Sr3Zn in P4/mmm by r2SCAN+rVV10 → incompressibility 18 GPa
VO$_2$(B) in No. 12 by r2SCAN+U → incompressibility 178 GPa [measured: VO2 (C2/m): bulk modulus = 129.1 GPa (nanostructure, X-ray diffraction in a diamond anvil cell)]
Gd1 O4 Ru1 in No. 15 by r2SCAN+rVV10 → incompressibility 170 GPa
Ca2 Ir2 Si1 in No. 15 by r2SCAN → incompressibility 106 GPa